| Crystal | Space group | System | Theory | Remark | Result | experimental value |
|---|---|---|---|---|---|---|
| ordered CrIn0.5Ga0.5O4 | Imm2 | - | HSE06 hybrid DFT | doubtful | calculated band gap 1.27 eV | - |
| LiNbO2 (lithium niobite) | P63/mmc | under uniaxial strain of -2% in the [11-20] direction | r2SCAN meta-GGA | - | volume 9.4 Å³/atom | unstrained LiNbO2 (P63/mmc): volume = 9.66 Å³/atom (diffraction) |